Computed values

B3PAs2 [Imm2], +2.4% biaxial strain in the (100) plane by GFN1-xTB (tight binding) => mean atomic volume 13 Å^3/atom
Mg2Cd6S3Se5 [Cm, No. 8] by DFT (PBE) => hole effective mass (harmonic mean over directions) 0.344 m0
litharge (PbO) by DFT-LDA => mean atomic volume 19 Å^3/atom; vs experimental value: volume = 19.64 Å³/atom (diffraction)
cubic Ba2BiTaO6 by DFT (PBE) => energy relative to the C2/m phase 14.59 meV per atom
Fe7Mo [P-6m2, No. 187], at 4 GPa by r2SCAN meta-GGA => lattice parameter a 4.961 angstrom, lattice parameter c 3.934 angstrom, density 9.642 g/cm^3, average nearest-neighbor distance ⟨d_NN⟩ 2.398 angstrom, average Mo-site bond length (12 nearest neighbors) 2.480 angstrom
Ge3Si [R-3m, No. 166], +1.5% (0001) biaxial strain by GFN1-xTB (tight binding) => computed direct band gap 0.435 eV
NbSSe [P-6m2, No. 187] by PBE+D3(BJ) => mean atomic volume 19 Å^3/atom
AuSbTeSe [R3m, No. 160] by PET-OMAD-S (machine-learned potential) => mean atomic volume 24 Å^3/atom
CoNiCu2 [Pmm2, No. 25], +1.5% uniaxial deformation along [001], cell otherwise fixed by r2SCAN meta-GGA => density of states N(E) averaged over approximately E_F ± 0.2 eV 0.686 states/eV per atom, average Fermi velocity 3.643 10⁵ m/s, degree of spin polarisation around E_F -49.73 %, maximum atom-resolved spin moment 1.986 μ_B
HfZr2TiSi8 [Cm, No. 8] by DFT (PBE) => minimum first-shell distance around Zr 2.702 angstrom, distance from Zr to its farthest first-shell neighbor 3.016 angstrom
calcite-type AlBO3 [R-3c, No. 167] by MACE-MPA-0 (machine-learned potential) => mean atomic volume 8 Å^3/atom; vs experimental value: volume = 7.91 Å³/atom (diffraction)
α-SnO by PBE+D3(BJ) (remark: without LO-TO splitting) => highest Γ-point phonon frequency 450 cm-1
Pb2SeTe [P4mm, No. 99], -0.5% uniaxial deformation along [001] by GFN1-xTB (tight binding) => lowest q = 0 optical phonon frequency ν_opt (minus sign if imaginary) -29.16 cm-1
CdMnSSe [R3m, No. 160] by HSEsol => magnetization M 0.0 Bohr magnetons per atom
AuAlSSe [Pmm2, No. 25] by PBE+D3(BJ) => lattice parameter a 3.910 angstrom, b lattice parameter 4.013 angstrom, lattice parameter c 5.262 angstrom, density 6.737 g/cm^3, average nearest-neighbor distance ⟨d_NN⟩ 2.513 angstrom
GaAlBAs3 [P63mc] by DFT-LDA => density of states N(E) averaged over approximately E_F ± 0.4 eV 0.369 states/eV per atom
Ta2Nb3C5 [C2/m, No. 12] by r2SCAN meta-GGA => density 10.39 g/cm^3, average nearest-neighbor distance ⟨d_NN⟩ 2.224 angstrom, lattice parameter a 10.50 angstrom, b lattice parameter 3.163 angstrom, lattice parameter c 7.752 angstrom, angle between the a and c axes of the conventional cell 119.5 deg
Cu3Au-type Ni3Pt, +0.75% (001) biaxial strain by DFT (PBE) => magnetization M 0.6 Bohr magnetons per atom; vs experimental value: unstrained Ni3Pt (Cu3Au type, Pm-3m): saturation moment per atom = 0.415 μB (0 K, ordered state)
TaSbS5 [Cmcm] by MACE-MPA-0 (machine-learned potential) (remark: without LO-TO splitting) => highest Γ-point phonon frequency 413 cm-1
Al6P5As [C222] by DFT (PBEsol) => mean atomic volume 21 Å^3/atom
YAlN2 [P4/mmm] by PET-MAD-S 1.6 (machine-learned potential) => C44 146.4 GPa, ν (Hill average) 0.185, longitudinal sound velocity v_l (polycrystalline) 8.532 km/s, transverse acoustic velocity v_T in polycrystalline form 5.303 km/s, Debye temperature from elastic constants 759.0 K
CoNi2Si6 [Immm, No. 71], -1% (001) biaxial strain by DFT-LDA => mean atomic volume 12 Å^3/atom
Ba2HfO4 [I4/mmm, No. 139] by GW (G₀W₀@PBE) => computed direct band gap 4.877 eV
NaNbO3 [R3m, No. 160] by GW (G₀W₀@LDA) => computed band gap 4.1 eV; vs experimental value: NaNbO3 (Pbcm): optical gap = 3.5 eV (at an unstated temperature, by electron energy-loss spectroscopy, on a polycrystal)